Calculated properties

Calculations on a (101̄0) slab of 4H-silicon carbide (d_slab = 8.0 Å, hydrogen termination) with DFT (PBEsol) yield a surface energy relative to the bulk and H2 molecules of -0.029 J/m².
Calculations on a (110) slab of B2 FeCo (thickness t = 9.9 Å) with DFT (PBEsol) yield a mean distance to the nearest neighbour of 2.396 Å, a distance between the film's outermost nuclei of 8.008 Å and a shortest distance between two atoms of 2.337 Å.
With DFT (PBE), we obtain for a (112̄0) slab of InGa₂As₂Bi in P3m1, #156 (thickness t = 6.4 Å) a surface energy of 0.33 J/m².
With DFT (PBEsol), we obtain for a neutral vacant Si site in C54 titanium disilicide in Fddd, #70 (36 atoms per supercell) a density of states within about 0.4 eV of the Fermi level of 0.446 states/eV per atom.
With PBE+D3(BJ), we obtain for a neutral Ti-on-Ta antisite in TaTiSe4 in P-6m2 (24-atom cell, from the pure elements) a defect formation energy of -0.48 eV.
Calculations on Pb₄Hf₂TiSnO₁₂ in I4mm, #107 with DFT (PBEsol) yield a mean electron mass of 0.31 electron masses.
Calculations on a neutral vacant Cr site in ordered K₁.₅Na₀.₅CrO₄ in P3̄m1, #164 (28 atoms per supercell) with PBE+U yield a net spin moment of the cell of 6 μB and a largest spin moment on one atom of 1.354 μB.
Calculations on a freestanding sheet of MoSeTe in P6₃mc, #186 (3 layers thick) with rev-vdW-DF2 yield a cleavage energy of 0.46 J/m².
With DFT (PBEsol), we obtain for substitutional Cl on the S site (site 1 of 2) in InGaS₃ in R32, #155 (1 in every 18 substituted) (remark: doubtful) a mean distance from the doped site to its 4 nearest neighbours of 2.786 Å.
With DFT (PBEsol), we obtain for ordered ScIn₀.₅Ga₀.₅O₃ in R3, #146 a mean electronic relative permittivity of 4.769, a long-wavelength refractive index (mean over directions) of 2.184 and a birefringence (extraordinary less ordinary index) of -0.058.
Calculations on substitutional Sb on the Si site (4-fold site) in ordered Ge₀.₅Si₂.₅N₄ in R3̄m, #166 (1 in every 20 substituted) with PW91 yield a net spin moment of the cell of 0.926 μB and a largest spin moment on one atom of 0.219 μB.
Calculations on delta1-molybdenum mononitride with PET-OMAD-S (machine-learned potential) yield a volume of 9.9 Å³ per atom. Measurements on MoN (P63mc) find a volume of 10.01 Å³/atom (diffraction).